Computed values

| compound | space group | system | method | remark | result | measured |
|---|---|---|---|---|---|---|
| SnSiC₂ | P4̄m2 | - | PBEsol | - | density 5.504 g/cm³; ⟨dNN⟩ 1.982 Å; average distance from Si to its 4 nearest neighbors 1.928 Å; average distance from Sn to its 4 nearest neighbors 2.144 Å | - |
| HgZnS₂ | P3m1 | - | PET-MAD-S 1.6 (machine-learned potential) | - | atomic volume 23 Å^3/atom | - |
| Ti | Fm-3m | (001) surface, 10.3 Å film | WC | - | density of states N(E) averaged over approximately EF ± 0.2 eV 1.982 states/eV per atom | - |
| KLaAl₈ | C2/m | neutral vacancy on the Al sublattice (site 3 of 4), 30-atom supercell, elemental reference states | PET-OMAD-S (machine-learned potential) | - | formation energy E_f 0.6 eV | - |
| SbGaSe2Te | Cm | sheet, 1 layer | LDA | - | theoretical band gap 0.0 eV | - |
| MoSSe | P3̄m1 | atomically thin sheet, 1 ML | LDA | doubtful | VBM depth below vacuum 6.2 eV | - |
| rutile germanium dioxide | - | (1 0 0) surface, thickness t = 4.4 Å | LDA | - | VBM depth below vacuum 8.9 eV | - |
| hexagonal gadolinium chloride | - | (0001) surface, thickness t = 6.1 Å | r2SCAN | doubtful: it includes the strain energy of another functional's geometry | surface formation energy 0.4 J m⁻² | - |
| MoWTe4 | C2/m | In substituting for Mo, 1 in 4 | rVV10 | - | a 29.94 Å; cell length b 3.615 Å; lattice constant c 6.262 Å; mean dopant-site bond length (CN = 6) 3.001 Å; volume change per atom 3.860 % | - |
| LiFeAs | P4/nmm | - | PBEsol | - | a 3.742 Å; lattice constant c 6.099 Å | a = 3.77, c = 6.351 Å (tetragonal, powder X-ray diffraction) |
| Ni2GeSi | P21/m | (010) surface, 6.7 Å film | LDA | - | electron work function 4.7 eV | - |
| Ga3NO3 | P63/m | (0001) surface, 7.8 Å film | PBE+D3(BJ) | doubtful: it includes the strain energy of another functional's geometry | surface formation energy 1.3 J m⁻² | - |
| InGaAsSb | R3m | - | PBE | - | density of states N(E) averaged over approximately EF ± 0.4 eV 0.121 states/eV per atom | - |
| Sn2GeSi | P3m1 | neutral Sn vacancy (next to 4 Sn), 32-atom cell, from the pure elements | PBE | doubtful: it includes the strain energy of another functional's geometry | formation energy E_f 0.2 eV | - |
| Hg₂SSe | P3m1 | Sb-for-S substitution (site 1 of 2), 1 of 8 replaced | r2SCAN | - | a 4.293 Å; lattice constant c 14.17 Å; mean dopant-site bond length (CN = 4) 2.701 Å; volume change per atom 1.732 % | - |
| CdMgO₂ | R3̄m | (101̄0) surface, thickness t = 3.6 Å | PBEsol | - | electron affinity χ 4.5 eV | - |